CdTe [I4/mmm]
functional: DFT (PBE)
V/N: 29 Å^3/atom
experimental value: CdTe (F-43m): volume 34.01 Å³/atom (diffraction)

SnTi₂TaSe₈ [P2/m], pressure: 1 GPa
functional: PBE+D3(BJ)
V/N: 22 Å^3/atom

CoPtNi2Si4 [Pm], -1% uniaxial strain along [001]
functional: GFN1-xTB (tight binding)
remark: doubtful: it relaxed to a cell whose proportions differ from the given one's by over 8%
V/N: 14 Å^3/atom

GaIn₂ScO₆ [R3], (101̄0) biaxial strain, ε = +3%
functional: SevenNet-l3i5 (machine-learned potential)
V/N: 13 Å^3/atom

Ni₃IrSi₄ [Cc], under uniaxial strain of +0.8% in the [001] direction
functional: GFN1-xTB (tight binding)
V/N: 14 Å^3/atom

Mo₃W [R3̄m], under uniaxial strain of -1.2% in the [11̄00] direction
functional: PET-MAD-S 1.6 (machine-learned potential)
V/N: 16 Å^3/atom

Ni₃CoSi₈ [Imma]
functional: GFN1-xTB (tight binding)
V/N: 15 Å^3/atom

Nb [Im-3m], at 4 GPa
functional: DFT (r2SCAN)
V/N: 18 Å^3/atom
experimental value: Nb (Im-3m) at ambient pressure: volume 18.56 Å³/atom (diffraction)

NbTi₅ [Pmmm], (010) biaxial strain, ε = +2.4%
functional: optB88-vdW
V/N: 17 Å^3/atom

Ti2PdZn [P4/mmm], +1% biaxial strain in the (001) plane
functional: DFT (PBEsol)
V/N: 15 Å^3/atom

NaLaTi2O6 [P4/mmm]
functional: DFT (PBE)
V/N: 12 Å^3/atom

Tl₂As₂SnS₆ [P3̄]
functional: DFT (PBE)
V/N: 27 Å^3/atom
experimental value: volume 25.17 Å³/atom (diffraction)